compound & symmetry & functional & result & experiment \\
\hline
Hf3Ta2 & R-3m & r2SCAN meta-GGA & cell volume per atom 20.3 Å3/atom & - \\
Cs3OI & Pm-3m & r2SCAN+rVV10 & net magnetization 0.00 μB per atom & - \\
Ba2HgSe2 & P4/nmm & HSEsol & calculated min. direct gap 1.42 eV; theoretical density 6.33 g/cm³; E$_{hull}$ (compound itself excluded from the hull) 85 meV per atom & - \\
CsCrAs & P4/nmm & r2SCAN meta-GGA & ΔE$_{f}$ -0.44 eV/atom & - \\
NaInSn2Sb4 & I-4 & r2SCAN meta-GGA & cell volume per atom 36.6 Å3/atom & - \\
calcium tungstate (CaWO$_{4}$) & #63 & r2SCAN meta-GGA & theoretical density 4.79 g/cm³; E$_{hull}$ (compound itself excluded from the hull) 77 meV per atom; crystal binding energy relative to isolated atoms 6.37 eV/atom & CaWO4 (scheelite, I41/a): density = 6.01 g/cm³ \\
Ba4 Bi4 Na1 Tl1 & #23 & r2SCAN+rVV10 & incompressibility 29 GPa & - \\
Au1 Bi1 Te2 & #62 & r2SCAN+rVV10 & rigidity modulus 10 GPa; Young's modulus E 27 GPa & - \\
Ba1 Ni1 O2 & #11 & r2SCAN+U & cell volume per atom 16.5 Å3/atom & Ba1 Ni1 O2 (Cmcm): volume = 15.66 Å³/atom (diffraction) \\
lutetium oxychloride (LuOCl) & #129 & r2SCAN meta-GGA & calculated bandgap energy 5.47 eV & - \\
Br4 Cu1 Mn1 & #82 & r2SCAN+U+rVV10 & maximum local moment m$_{max}$ 4.43 Bohr magnetons; μ$_{0M}$ 0.27 T; energy of the lowest non-ferromagnetic order relative to the ferromagnetic state 17 meV per magnetic atom & - \\
As2 Hf4 Sb1 Ti2 & #119 & r2SCAN meta-GGA & theoretical density 10.62 g/cm³; E$_{hull}$ (compound itself excluded from the hull) 53 meV per atom; crystal binding energy relative to isolated atoms 5.57 eV/atom; total density of states (TDOS) at E$_{F}$ 0.45 per eV per atom & - \\
C1 Cs1 O4 Pb1 & #1 & r2SCAN+rVV10 & ΔE$_{f}$ -1.55 eV/atom & - \\
K1 Li1 Mn2 O4 & #11 & r2SCAN+U+rVV10 & ΔE$_{f}$ -2.04 eV/atom & - \\
Be1 O2 Sr1 & #64 & HSE06 hybrid DFT & calculated min. direct gap 6.14 eV & - \\
S8 Si3 Sn1 & #1 & r2SCAN meta-GGA & high-frequency dielectric constant ε$_{∞}$ (r2SCAN) 5.17 & - \\
Ge1 Hf1 Te1 & #129 & r2SCAN+rVV10 & ΔE$_{f}$ -0.77 eV/atom & - \\
K1 Te4 Th1 Y1 & #11 & r2SCAN+rVV10 & ΔE$_{f}$ -1.52 eV/atom & - \\
B1 Ni3 Zn1 & #221 & r2SCAN meta-GGA & rigidity modulus 48 GPa; Young's modulus E 132 GPa & - \\
Cs2 Pr1 Sb1 Se1 & #12 & DFT (PBE) & cell volume per atom 50.4 Å3/atom & - \\
Cs2 Hg1 S4 Sn1 & #70 & DFT (PBE) & ΔE$_{f}$ -0.76 eV/atom & - \\
EuPb & P4/mmm & DFT (PBE) & maximum local moment m$_{max}$ 6.91 Bohr magnetons; μ$_{0M}$ 0.00 T; magnitude of the spin polarisation of the Fermi-level density of states 0.0 %; energy of the lowest non-ferromagnetic order relative to the ferromagnetic state -24 meV per magnetic atom & - \\
Cu2 Sn2 Th1 & #129 & r2SCAN meta-GGA & ΔE$_{f}$ -0.37 eV/atom & - \\
Lu2AgNbO6 & Pnnm & HSE06 hybrid DFT & net magnetization 0.00 μB per atom & - \\